cubic barium gallium iridium oxide Ba<sub>2</sub>GaIrO<sub>6</sub> in No. 225 by HSE → calculated minimum direct band gap 1.17 eV
rhombohedral palladium tin fluoride PdSnF<sub>6</sub> in No. 148 by HSE → calculated minimum direct band gap 4.25 eV
monoclinic Na<sub>2</sub>Ru(NO)(NO<sub>2</sub>)<sub>4</sub>(OH)·2H<sub>2</sub>O in No. 12 by HSE → calculated minimum direct band gap 3.52 eV, calculated E<sub>g</sub>^SOC 3.51 eV
Ra₂CuO₆H₆ in P2₁/c by HSE → calculated minimum direct band gap 4.81 eV, calculated E<sub>g</sub>^SOC 4.15 eV
cubic Ti-Co-Ru-Al compound TiCoRuAl in No. 216 by HSE → calculated minimum direct band gap 0.82 eV, calculated E<sub>g</sub>^SOC 0.80 eV, calculated smallest same-k valence-to-conduction gap with SOC 0.80 eV
Zn3P2S8 in P-4n2 by GW (G0W0@r2SCAN) → calculated minimum direct band gap 4.12 eV, quasiparticle residue at the top of the valence band 0.77, quasiparticle weight at the conduction band minimum 0.80, calculated E<sub>g</sub>^SOC 4.12 eV, calculated smallest same-k valence-to-conduction gap with SOC 4.12 eV [measured: band gap 3.12 eV (optical)]
monoclinic sodium silver tin fluoride NaAg<sub>2</sub>SnF<sub>8</sub> in No. 10 by r2SCAN+rVV10 → calculated minimum direct band gap 0.57 eV, calculated E<sub>g</sub>^SOC 0.54 eV
LiLa2CuO2Te2 in P-4m2 by HSE → calculated minimum direct band gap 2.74 eV, calculated E<sub>g</sub>^SOC 2.40 eV, calculated smallest same-k valence-to-conduction gap with SOC 2.50 eV
TeSO5 in P-1 by HSE → calculated minimum direct band gap 5.03 eV, calculated E<sub>g</sub>^SOC 4.74 eV, calculated smallest same-k valence-to-conduction gap with SOC 4.77 eV
LiGeBO4 in I-4 by HSE → calculated minimum direct band gap 7.05 eV, calculated E<sub>g</sub>^SOC 6.79 eV
monoclinic nickel indium plutonium oxide NiIn<sub>2</sub>PuO<sub>8</sub> in No. 12 by HSE → calculated minimum direct band gap 1.77 eV
monoclinic barium cobalt fluoride Ba<sub>2</sub>CoF<sub>6</sub> in No. 12 by HSE → calculated minimum direct band gap 5.01 eV
monoclinic sodium copper magnesium selenide NaCuMgSe<sub>2</sub> in No. 13 by HSE → calculated minimum direct band gap 3.30 eV, calculated E<sub>g</sub>^SOC 3.09 eV
monoclinic C<sub>10</sub>H<sub>10</sub>CuN<sub>4</sub>O<sub>6</sub> in No. 14 by HSE → calculated minimum direct band gap 3.75 eV
cubic lithium mercury iodide Li<sub>6</sub>HgI<sub>8</sub> in No. 225 by HSE → calculated minimum direct band gap 1.87 eV, calculated E<sub>g</sub>^SOC 1.74 eV, calculated smallest same-k valence-to-conduction gap with SOC 1.74 eV
tetragonal potassium silver nickel chloride K<sub>2</sub>AgNiCl<sub>6</sub> in No. 87 by HSE → calculated minimum direct band gap 1.04 eV